{"compound": "B6Co6ErFe6", "space_group": "R-3m", "method": "PBE", "V/N [A^3/atom]": 10}
{"compound": "Zn5SSe2Te2", "space_group": "Imm2", "method": "r2SCAN", "V/N [A^3/atom]": 24}
{"compound": "Pd3Ru", "space_group": "P-6m2", "system": "under 2 GPa pressure", "method": "PET-OMat-S (machine-learned potential)", "V/N [A^3/atom]": 15}
{"compound": "cubic perovskite O3PbZr", "system": "under 8 GPa pressure", "method": "PBEsol", "V/N [A^3/atom]": 14, "expt.": "O3PbZr (Pbam) at ambient pressure: volume 14.27 Å³/atom (100 K, diffraction)"}
{"compound": "As5Ga2In3", "space_group": "R3m", "method": "LDA", "V/N [A^3/atom]": 25}
{"compound": "L12 NbRu3", "method": "PET-OMat-S (machine-learned potential)", "V/N [A^3/atom]": 15}
{"compound": "BiIO2Sr", "space_group": "Cmcm", "system": "uniaxial [100] strain of -1%", "method": "PBEsol+D3", "V/N [A^3/atom]": 22, "expt.": "unstrained BiIO2Sr (Cmcm): volume 22.80 Å³/atom (diffraction)"}
{"compound": "zinc blende GeSn", "method": "r2SCAN", "V/N [A^3/atom]": 29}
{"compound": "2H-Ag", "system": "(0001) in-plane biaxial strain of +1.5%", "method": "EAM (force field)", "V/N [A^3/atom]": 17, "expt.": "unstrained Ag (P63/mmc): volume 17.81 Å³/atom (diffraction)"}
{"compound": "Na5LiSe6", "space_group": "P-62m", "system": "+1.6% uniaxial strain along [001]", "method": "PET-MAD-S 1.6 (machine-learned potential)", "V/N [A^3/atom]": 25}
{"compound": "Cr3Li4MnO8", "space_group": "P-1", "method": "PBE+U", "V/N [A^3/atom]": 9}
{"compound": "Zr5C2N3", "space_group": "R-3m", "system": "-1.2% biaxial strain in the (0001) plane", "method": "SevenNet-l3i5 (machine-learned potential)", "V/N [A^3/atom]": 12}